zircon-type ScPO4 [#141] by DFT (PBE) → formation energy -2.9 eV/atom
covellite CuS [P63/mmc] by DFT (PBE) → formation energy -0.2 eV/atom; vs observed: formation enthalpy -53.1 kJ/mol, or -0.275 eV/atom (298 K)
Ba3GeS5 [#62] by DFT (r2SCAN) → formation energy -1.9 eV/atom
orthorhombic perovskite LaScO3 by BEEF-vdW → formation energy -3.6 eV/atom
hexagonal MnPtGa [P63/mmc] by DFT (PBE) → formation energy -0.4 eV/atom
Lu5Sn3 [#193] by HSE06+D3 → formation energy -0.9 eV/atom
KAsSe2 [#9] by PBE0 → formation energy -0.7 eV/atom
rhombohedral BiFeO3 [R3c] by revPBE → formation energy -1.1 eV/atom
cementite (Fe3C) by DFT (r2SCAN) → formation energy 0.2 eV/atom; vs observed: formation enthalpy 25.1 kJ/mol (298 K)
wurtz-stannite AgCd2GaS4 by BEEF-vdW → formation energy -0.6 eV/atom
Mg2Pb [Fm-3m] by rVV10 → formation energy 0.0 eV/atom; vs observed: formation enthalpy -52.72 kJ/mol (antifluorite, 300 K)
PbFeO(BO3) [Pnma] by rVV10 → formation energy -1.8 eV/atom
alpha-NbO2 [I41/a] by r2SCAN+rVV10 → formation energy -2.8 eV/atom; vs observed: formation enthalpy -796.2 kJ/mol (298 K)
MnSO4 [Cmcm] by r2SCAN+U → formation energy -1.8 eV/atom; vs observed: formation enthalpy -251.2 kcal/mol (291 K)
tetragonal Fe2B by revTPSS → formation energy -0.4 eV/atom; vs observed: formation enthalpy -71.13 kJ/mol (298 K)
IrSi3 [#186] by BLYP → formation energy 0.3 eV/atom
orthoferrite YFeO3 by rev-vdW-DF2 → formation energy -2.6 eV/atom
cubic BAs by BEEF-vdW → formation energy 0.0 eV/atom
Th3P4-type Nd3Te4 by revPBE → formation energy -1.4 eV/atom
C14 Laves phase NbFe2 by r2SCAN+D4 → formation energy 0.0 eV/atom; vs observed: formation enthalpy -40.8 kJ/mol (C14 Laves (MgZn2 type), drop solution calorimetry)
Fe2CoGa [F-43m] by HSEsol → formation energy -0.1 eV/atom
CaMn2O4 marokite by DFT (PBEsol) → formation energy -2.1 eV/atom
UN [Fm-3m] by r2SCAN, corrected for spin-orbit coupling → formation energy -1.6 eV/atom; vs observed: formation enthalpy -294.6 kJ/mol, or -1.527 eV/atom (298 K)
CaIrO3 [Cmcm] by optB86b-vdW → formation energy -1.9 eV/atom
monoclinic MoO2 by rev-vdW-DF2 → formation energy -2.1 eV/atom; vs observed: formation enthalpy -588.9 kJ/mol (298 K)
beta-UO3 [P21] by PET-OMat (a learned potential that was trained on PBE), at its own relaxed structure and not DFT's (remark: in space group P2_1/m) → formation energy -3.0 eV/atom; vs observed: formation enthalpy -1220 kJ/mol (β)
TlCr5Se8 [C2/m] by HSE06+D3 (remark: D3 may have made this false) → formation energy -1.0 eV/atom
B2 IrAl by r2SCAN+D3 → formation energy -1.1 eV/atom; vs observed: formation enthalpy -185.5 kJ/mol, or -0.9613 eV/atom (powder, direct synthesis calorimetry)
H3PO4 [P21/c] by MS2 → formation energy -1.5 eV/atom; vs observed: formation enthalpy -1288 kJ/mol (298 K)
AlB2-type LuB2 [P6/mmm] by hybrid DFT (HSE06) → formation energy -0.7 eV/atom
zincblende ZnS by vdW-DF2 → formation energy -0.9 eV/atom; vs observed: formation enthalpy -203 kJ/mol (β)
BaNd2Ti3O10 [P21/m] by r2SCAN+rVV10 (remark: it relaxed far from the starting structure) → formation energy -3.6 eV/atom